Q: What does DFT-PBEsol give for Y3AuIn5 (#189)?
A: The formation energy is -0.6 eV per atom.

Q: What does DFT-PBEsol give for ordered CrTa0.5Nb0.5C2 (#10)?
A: The volume is 10 Å³ per atom.

Task: estimate the DFT-r2SCAN result for L12 TiPd3 (#221) (remark: doubtful: the average over energy may be far from the value at the Fermi level itself, and can even change the other way).
Answer: density of states within about 0.2 eV of the Fermi level 0.511 states/eV per atom and mean Fermi velocity 2.264 10⁵ m/s

Task: estimate the SevenNet-0 (machine-learned potential) result for Fe6CoPt2Ru (#99).
Answer: shear modulus (Hill average) 52.21 GPa, Young's modulus (Hill average) 142.9 GPa, elastic constant C11 220.4 GPa, elastic constant C12 142.3 GPa, elastic constant C13 171.5 GPa and elastic constant C33 233.8 GPa

Q: What does DFT-r2SCAN give for La4Zn3 (R-3)?
A: The lowest optical phonon at the zone centre (negative if imaginary) is -55.26 cm⁻¹.

Task: estimate the DFT-r2SCAN result for YIr2Zn3 (#191).
Answer: density 11.12 g/cm³, mean distance to the nearest neighbour 2.656 Å, lattice constant a 5.264 Å, lattice constant c 4.167 Å and mean distance from the Ir site to its 6 nearest neighbours 2.579 Å

Q: What does MVS give for PtCu2Al3 (#164)?
A: The density of states within about 0.2 eV of the Fermi level is 0.191 states/eV per atom.

Task: estimate the DFT-HSE06 result for ZrPt2Cu (#139) (remark: doubtful: it includes the strain energy of another functional's geometry).
Answer: formation energy -1.0 eV per atom

Task: estimate the B1WC result for BP (#194) (biaxially strained by +1.5% in the (0001) plane, cell otherwise fixed).
Answer: theoretical band gap 1.4 eV
When unstrained BP (adamantine, F-43m) is measured, the band gap is 2.0 eV (300 K).

Task: estimate the DFT-r2SCAN result for Bi2WO6 (#12) (-3% (100) biaxial strain).
Answer: lattice constant a 16.71 Å, lattice constant b 3.704 Å, lattice constant c 8.006 Å, density 9.526 g/cm³, mean distance to the nearest neighbour 2.038 Å and shortest distance from Bi to its first shell of neighbours 2.276 Å
Experimentally, unstrained Bi2WO6 (Pca21) has a density of 9.5 g/cm³.

Q: What does AM05 give for RbTe (#189) (at p = 0.5 GPa)?
A: The volume is 46 Å³ per atom.

Q: What does DFT-r2SCAN give for Rb2MnCl6 (#225) (magnetic configuration: parallel)?
A: The net magnetic moment is 0.3 μB per atom.

Q: What does DFT-PBEsol give for ilmenite MgTiO3?
A: The volume is 10 Å³ per atom.
In experiments on it, the volume is 10.26 Å³/atom (diffraction).

Task: estimate the DFT-HSE06 result for Al4SiO8 (C2/m) (-2.4% biaxial strain in the (001) plane).
Answer: lattice constant a 11.49 Å, lattice constant b 2.782 Å, lattice constant c 9.070 Å, density 3.677 g/cm³, mean distance to the nearest neighbour 1.754 Å and shortest distance from Si to its first shell of neighbours 1.730 Å
As measured, unstrained Al4SiO8 (2:1 mullite, Pbam) has a density of 3.125 g/cm³ (298 K, X-ray diffraction).

Q: What does r2SCAN+SOC give for Mn2Pd3Au3 (Pmmm)?
A: The density of states within about 0.2 eV of the Fermi level is 0.206 states/eV per atom, the largest spin moment on one atom is 4.196 μB and the largest orbital moment on one atom, in size is 0.020 μB.

Task: estimate the SevenNet-l3i5 (machine-learned potential) result for HfIrNiSi2 (#66).
Answer: bulk modulus 198 GPa

Q: What does HSE06+D3(BJ) give for LaHBrI (#164)?
A: The theoretical band gap is 4.2 eV.

Q: What does EAM (force field) give for Pt3Cu2 (#166)?
A: The bulk modulus is 183 GPa.

Task: estimate the DFT-r2SCAN result for BaCr3O4 (#65) (remark: not the ground state).
Answer: volume 16 Å³ per atom

Task: estimate the DFT (LDA) result for Sn3HfS3Se5 (#156).
Answer: volume 23 Å³ per atom

Q: What does r2SCAN+D3(BJ) give for Ga2B3N4As (#44) (fixed Al2B3N4As cell)?
A: The mean distance to the nearest neighbour is 1.697 Å and the mean distance from the Ga site to its first shell of neighbours is 1.914 Å.

Task: estimate the mBJ result for TlMnF3 (Pm-3m) (remark: doubtful).
Answer: hole mass (harmonic mean over directions) 5.103 m_e

Q: What does DFT-r2SCAN give for InBi3Se2Te4 (#44)?
A: The lattice constant a is 4.350 Å, the lattice constant b is 6.282 Å, the lattice constant c is 22.98 Å, the density is 7.457 g/cm³ and the mean distance to the nearest neighbour is 3.033 Å.

Q: What does DFT-HSE06 give for SrIrRhO6 (#163) (remark: doubtful)?
A: The net magnetic moment is 0.2 μB per atom.